Computed values

CaF2, (010) thin film, thickness ~8 Å, Cl replacing the outermost F atoms
functional: PBE0@PBE
electron affinity: 2.36 eV

Al2Cd, (100) thin film, roughly 9 Å in thickness, a {110} face of the cubic parent, outermost cadmium substituted with tin
functional: PBE
work function: 3.86 eV

RbYCdAs2 [Cmc2_1], (010)-oriented surface, 22.5 Å thick film
functional: PBE
electron affinity: 3.05 eV

BN [P-6m2]
functional: GLLB-SC
theoretical band gap: 7.24 eV
lab value: optical gap = 6.04 eV (deep-UV cryogenic micro-photoluminescence of the exciton)

Ruddlesden–Popper Li2SrNb2O7 [Cmcm], O-site N (N_O) (site 1 of 4), 1 out of 14
functional: PBEsol
net spin moment of the cell: 0.999 μB
largest spin moment on one atom: 0.416 μB

Sc4AlGaN6 [C2/m]
functional: PET-OMat-S (machine-learned potential)
bulk modulus: 201 GPa

In3Al2P2As3 [Cm], In-site Pb (Pb_In) (next to 1 As and 3 P), 1 out of 9
functional: PET-OMat-S+D3(BJ) (machine-learned potential)
substitution energy: 1.33 eV

Ba3SrSi8 [C2/m], In substituting for Si (site 3 of 4), 1 in 24
functional: PBEsol
substitution energy: 0.31 eV

GaPN2O [Cm]
functional: revPBE
volume: 12.5 Å³ per atom

hcp Co [P6_3/mmc], (0001)-oriented surface, 8.0 Å thick film
functional: LDA (VWN)
magnetic moment: 1.68 μB per atom

orthorhombic LaTaO4, (010)-oriented surface, 22.5 Å thick film
functional: PBE
ionization energy: 6.11 eV

LiLaVO4 [P4/nmm], (100)-oriented surface, 7.6 Å thick film
functional: r2SCAN
remark: doubtful: differences from other cells or methods may come from unequal k-meshes, smearings or other settings
spin polarisation near the Fermi level: 100 %

Cd2MgZnCl8, atomically thin sheet
functional: revPBE+D3
electron affinity: 3.66 eV

LiZrSiP [P4/nmm]
functional: LDA
elastic constant C33: 155.0 GPa
elastic constant C44: 98.92 GPa
Poisson's ratio (Hill average): 0.182
longitudinal speed of sound in a polycrystal: 7.342 km/s
transverse speed of sound in a polycrystal: 4.575 km/s
elastic Debye temperature: 609.0 K

MgSiO3 [R3c], (11-20) surface, 4.9 Å film
functional: PBEsol
electron affinity: 3.02 eV

HfZr3O8 [P1]
functional: PBE
electron effective mass: 1.62 electron masses

Ru2Ni [P-3m1]
functional: PBEsol
lattice constant a: 2.630 Å
lattice constant c: 6.296 Å
density: 11.49 g/cm³
mean distance to the nearest neighbour: 2.589 Å
shortest distance between two atoms: 2.588 Å

WMoSe2Te2 [P3m1], As substituting for Se (next to 3 Mo), 1 in 8
functional: LDA
remark: doubtful: it includes the strain energy of another functional's geometry
substitution energy: 1.24 eV

BaPb3 [R-3m]
functional: PBEsol
density of states within about 0.4 eV of the Fermi level: 0.489 states/eV per atom

TiNb2N3 [Cmcm], (010) surface, 22.9 Å film
functional: PBEsol
work function: 3.72 eV

AlGaP2 [P3m1], (11-20)-oriented surface, 5.8 Å thick film
functional: PBE
electron affinity: 4.56 eV

K4AgAuSb2 [C2/m]
functional: PBEsol
bulk modulus: 20 GPa

Ga3AlN3P [P3m1], Hg substituting for Ga (site 3 of 3), 1 in 12
functional: PBEsol
lattice constant a: 3.318 Å
lattice constant c: 11.26 Å
mean distance from the doped site to its 3 nearest neighbours: 2.250 Å
change in volume per atom: 1.721 %

delta-NbNi3
functional: r2SCAN+rVV10
density of states within about 0.2 eV of the Fermi level: 0.624 states/eV per atom